rigid-ion Morse (force field) run on orthorhombic MgZnO2 (Pmc21, orthorhombic), +2% uniaxial strain along [100], other dimensions held (remark: without LO-TO splitting) finished: top zone-centre optical mode = 623 cm-1
PBE+D3(BJ) run on trigonal In2SeS (P3m1, trigonal) (remark: without LO-TO splitting) finished: top zone-centre optical mode = 273 cm-1
MACE-MPA-0 (machine-learned potential) run on tetragonal CdPbSe2 (P-4m2, tetragonal) (remark: without LO-TO splitting) finished: top zone-centre optical mode = 142 cm-1
AM05 run on Zr3Ag (Pm-3m), -0.5% biaxial strain in the (001) plane (remark: without LO-TO splitting) finished: top zone-centre optical mode = 203 cm-1
MACE-MPA-0 (machine-learned potential) run on monoclinic IrCo2 (C2/m, monoclinic) (remark: without LO-TO splitting) finished: top zone-centre optical mode = 235 cm-1
MACE-MPA-0 (machine-learned potential) run on γ-TiH (P42/mmc, tetragonal), +2.4% biaxial strain in the (001) plane, other dimensions held (remark: without LO-TO splitting) finished: top zone-centre optical mode = 1345 cm-1
PBEsol run on half-Heusler LiZnN, +0.8% biaxial strain in the (110) plane (remark: without LO-TO splitting) finished: top zone-centre optical mode = 483 cm-1
LDA run on BiSbSe3, atomically thin sheet (remark: without LO-TO splitting) finished: top zone-centre optical mode = 208 cm-1
PET-OMat-S (machine-learned potential) run on tetragonal MnFe4Co2Ni3 (P4mm, tetragonal) (remark: without LO-TO splitting) finished: top zone-centre optical mode = 285 cm-1
PBE+D3(BJ) run on Sb2Te3 (R-3m) (remark: without LO-TO splitting) finished: top zone-centre optical mode = 167 cm-1; vs lab value: highest zone-centre phonon = 166.4 cm⁻¹ (Raman)
MACE-MPA-0 (machine-learned potential) run on tetragonal NbP (I41md, tetragonal), -1% biaxial strain in the (001) plane (remark: without LO-TO splitting) finished: top zone-centre optical mode = 288 cm-1; vs lab value: unstrained NbP (I41md): highest zone-centre phonon = 391 cm⁻¹ (single crystal, Raman at room temperature)
PBEsol run on calcite-type ZnCO3 (remark: without LO-TO splitting) finished: top zone-centre optical mode = 1405 cm-1; vs lab value: highest zone-centre phonon = 1408 cm⁻¹ (powder, Raman)
MACE-MPA-0+D3(BJ) (machine-learned potential) run on tetragonal KLaHf2O6 (I-42m, tetragonal), -1.5% uniaxial strain along [001] (remark: without LO-TO splitting) finished: top zone-centre optical mode = 791 cm-1
PW91 run on rhombohedral ScAlN2 (R-3m, rhombohedral), +2% biaxial strain in the (11-20) plane (remark: without LO-TO splitting) finished: top zone-centre optical mode = 646 cm-1
PBEsol run on t-Te, +1.2% uniaxial strain along [1-100] (remark: without LO-TO splitting) finished: top zone-centre optical mode = 126 cm-1; vs lab value: unstrained Te (P3221): highest zone-centre phonon = 141 cm⁻¹ (Raman at room temperature)
LDA run on rhombohedral NaBiO3 (R3c, rhombohedral) (remark: without LO-TO splitting) finished: top zone-centre optical mode = 604 cm-1